Task: estimate the HSE06 hybrid DFT result for leiteite zinc metaarsenite.
Answer: computed smallest direct gap 5.03 eV

Q: What does HSE06 hybrid DFT give for GaS₂ (#12)?
A: The computed smallest direct gap is 1.65 eV.

Q: What does HSE06 hybrid DFT give for ZnGa₃ON₃ (#1)?
A: The computed smallest direct gap is 2.65 eV.

Q: What does HSE06 hybrid DFT give for Dy₆IrO₁₂ (#148) (remark: 4f levels left out)?
A: The computed smallest direct gap is 2.13 eV and the computed Eg^SOC is 1.86 eV.

Task: estimate the r2SCANh result for PbY₂Te₄ (#10).
Answer: computed smallest direct gap 1.96 eV, computed Eg^SOC 1.45 eV, density 5.90 g/cm³ and signed distance to the hull of all other phases (positive above) 29 meV atom⁻¹

Q: What does HSE06 hybrid DFT give for RbNaTiO₃ (#15)?
A: The computed smallest direct gap is 5.39 eV and the computed Eg^SOC is 5.32 eV.

Q: What does HSE06 hybrid DFT give for CsNdTe₂ (#166) (remark: 4f levels left out)?
A: The computed smallest direct gap is 2.63 eV and the computed Eg^SOC is 1.60 eV.

Q: What does HSE06 hybrid DFT give for BiInSe₃ (#160)?
A: The computed smallest direct gap is 1.27 eV.

Q: What does HSE06 hybrid DFT give for orthorhombic lithium selenogallate?
A: The computed smallest direct gap is 3.26 eV.
Experimentally, LiGaSe2 (Pna21) has a band gap of 3.34 eV (single crystal, 298 K).

Q: What does HSE06 hybrid DFT give for Ag₂HgSnTeSe₃ (#8)?
A: The computed smallest direct gap is 0.26 eV and the computed Eg^SOC is 0.20 eV.

Task: estimate the HSE06 hybrid DFT result for Aurivillius-phase bismuth calcium niobate.
Answer: computed smallest direct gap 4.06 eV
In the lab, it shows a band gap of 3.46 eV (powder, UV-visible absorption edge).

Task: estimate the HSE06 hybrid DFT result for kesterite Cu₂BeSnSe₄.
Answer: computed smallest direct gap 1.30 eV, computed Eg^SOC 1.23 eV, density 5.45 g/cm³ and signed distance to the hull of all other phases (positive above) -3 meV atom⁻¹